When ordered Mg0.5Zn0.5SnO3 (space group R3, No. 146) (biaxially strained by +0.75% in the (0001) plane) is calculated with PBEsol, the lattice parameter a is 5.329 Å, the c lattice constant is 14.01 Å, the crystallographic density Dx is 6.118 g/cc, the mean nearest-neighbour distance is 2.042 Å, the d_min(Sn–first shell) is 2.039 Å and the d_max from Sn to its first coordination shell is 2.151 Å.
We ran PBEsol on MnCdTe2 (space group Cm, No. 8) (uniaxial strain ∥ [100]: +1.5%) and found that its maximum local spin moment is 4.016 μB, its total energy per atom referenced to zero strain is 0.744 meV per atom and its σ_uniaxial (tensile > 0) is 0.538 GPa.
We ran PBEsol on Ge2Sb2Te5 (space group Cm) (+3% biaxial strain in the (001) plane) and found that its mean biaxial stress (tension positive) is 2.678 GPa.
We ran PBE on ZnCdMgO3 (space group P3m1, No. 156) (uniaxial strain ∥ [1-100]: -1.5%) and found that its mean ε_trans is 0.486 %.
We ran PBEsol on Ti2Hf2C3N (space group R-3m, No. 166) (biaxially strained by +1% in the (0001) plane) and found that its lattice parameter a is 3.179 Å, its c lattice constant is 30.34 Å, its crystallographic density Dx is 9.429 g/cc, its mean nearest-neighbour distance is 2.214 Å, its d_min(Hf–first shell) is 2.219 Å and its d_max from Hf to its first coordination shell is 2.290 Å.
When AlLaSc2O6 (space group R3, No. 146) is calculated with r2SCAN (remark: doubtful), the conduction-band effective mass is 4.06 mₑ.
When AlCoPtNi (space group Pmmm) is calculated with PBEsol, the electronic density of states near the Fermi level (within about 0.2 eV) is 1.028 states/eV per atom, the mean Fermi speed is 2.338 10⁵ m/s, the DOS spin polarization near EF is -59.93 % and the maximum local spin moment is 1.238 μB.
We ran r2SCAN on ordered Sn0.75Si0.75Ge0.5C (space group P3m1, No. 156) (at 20 GPa) and found that its electronic density of states near the Fermi level (within about 0.4 eV) is 0.136 states/eV per atom.
As measured, unstrained C (P63/mmc) has a highest zone-centre phonon of 1338 cm⁻¹ (polycrystal, UV Raman). When graphite (carbon) (space group P63/mmc, No. 194) (shear strain of +2.25% between the [1-100] and [11-20] directions) is calculated with rVV10 (remark: without LO-TO splitting), the top zone-centre optical mode is 1566 1/cm.
When HfZrTiO6 (space group P3m1) is calculated with PBEsol+U, the calculated VBM–CBM gap is 2.27 eV.
When Pb2W (space group P6222, No. 180) is calculated with r2SCAN, the electronic density of states near the Fermi level (within about 0.2 eV) is 0.502 states/eV per atom.
When CoZrAs (space group F-43m, No. 216) is calculated with WC, the directionally averaged hole effective mass (harmonic mean) is 1.214 mₑ.